First-principles data

At the MS-B86bl level, alpha-PbO2-type germanium oxide (biaxial ε∥ = -3%, (010) plane) shows a volume of 9.0 Å³ per atom. Experimentally, unstrained GeO2 (P42/mnm) has a volume of 9.23 Å³/atom (diffraction).
According to GGA-PBEsol, Pb2Hg3S4Se (R3m, no. 160) has a volume of 29.5 Å³ per atom.
According to LDA, CdSnBi2 (P4/mmm) has a calculated band gap of 0.00 eV.
According to r²SCAN, Zr4NbN4 (I4/m) has a density of 7.288 g/cm³, a mean distance to the nearest neighbour of 2.222 Å, a lattice constant a of 7.113 Å, a lattice constant c of 4.628 Å and a mean distance from the Zr site to its 5 nearest neighbours of 2.273 Å.
According to HSE06, CoAg3Au3In5 (P3m1, no. 156) has a volume of 22.1 Å³ per atom.
According to r2SCAN+rVV10, CrMo2O8 (P-3m1, no. 164) has a volume of 14.1 Å³ per atom.
At the WC level, MgScPdNi (F-43m, no. 216) shows a formation energy of -0.58 eV per atom.
According to r²SCAN, NaZrPO5 (C2/c) has a calculated band gap of 4.66 eV.
At the optB88-vdW level, Pd3Sb2S8 (P-3m1, no. 164) shows a calculated smallest direct gap of 0.921 eV.
At the LDA level, C30H36Br2N2S4 (P-1) (remark: doubtful: it relaxed to a cell whose proportions differ from the given one's by over 8%) shows a calculated band gap of 0.00 eV.
According to PET-MAD-S 1.6+D3(BJ) (machine-learned potential), AsS3F (Pc, no. 7) has a lowest optical phonon at the zone centre (negative if imaginary) of 52.07 cm⁻¹.
According to OFR2, AuAg6 (R-3m) (at 10 GPa) has a density of states within about 0.2 eV of the Fermi level of 0.261 states/eV per atom.